Computed values

Experiment gives CuFeSe2 (P-42c) a volume of 21.12 Å³/atom (diffraction). With r²SCAN, we obtain for copper iron selenide (CuFeSe2) (Fmm2) a volume of 21.1 Å³ per atom.
With GGA-PBEsol, we obtain for orthorhombic calcium hafnate a rise of pressure for each kelvin at fixed volume and 300 K by PBEsol of 4.04 MPa/K.
Calculations on CsPt3Pb (Cmcm) (non-spin-polarized) with r²SCAN yield a formation energy of -0.18 eV per atom.
With r2SCANh, we obtain for Eu2CoSi2O7 (P-421m) a volume of 13.7 Å³ per atom.
As measured, Li2Se (Fm-3m) has a formation enthalpy of -425.8 kJ/mol (electrochemistry and calorimetry). With r²SCAN, we obtain for lithium selenide (Li2Se) (Pnma) a formation energy of -1.38 eV per atom.
With r²SCAN, we obtain for R8 silicon (R-3) a formation energy of 0.20 eV per atom.
Calculations on Pb(SCN)2 (C2/c) with r2SCAN+rVV10 yield a theoretical least direct gap of 2.98 eV.
With GGA-PBE, we obtain for U2Au2Bi (I4/mmm) a formation energy of -0.04 eV per atom.
With r2SCAN+U+rVV10, we obtain for AlMoSCl4 (C2/c) a density of 3.19 g/cm³.
With rev-vdW-DF2, we obtain for LiHCl2 (P63/mmc) a volume of 19.3 Å³ per atom.
Calculations on HoAu (Cmcm) with GGA-PBE yield a formation energy of -0.91 eV per atom.
Calculations on La2GaI2 (P-3m1) with vdW-DF-cx yield a magnetic moment of 0.00 μB per atom.
Calculations on CaF2·5H2O (C2) with r2SCAN+D3 yield a volume of 8.9 Å³ per atom.
With GGA-PBE, we obtain for Ti2SbS (P63/mmc) a formation energy of -0.97 eV per atom.
Calculations on monoclinic europia with r²SCAN yield a largest atomic moment of 5.97 μB, a magnetisation of 1.91 T and a lead of parallel spins over the best other order of 5 meV per magnetic atom.
As measured, FeO(OH) (goethite, Pnma) has a formation enthalpy of -558.98 kJ/mol, or -1.4484 eV/atom (298 K). Calculations on ferric oxyhydroxide (FeO(OH)) (P213) with r²SCAN yield a formation energy of -1.33 eV per atom.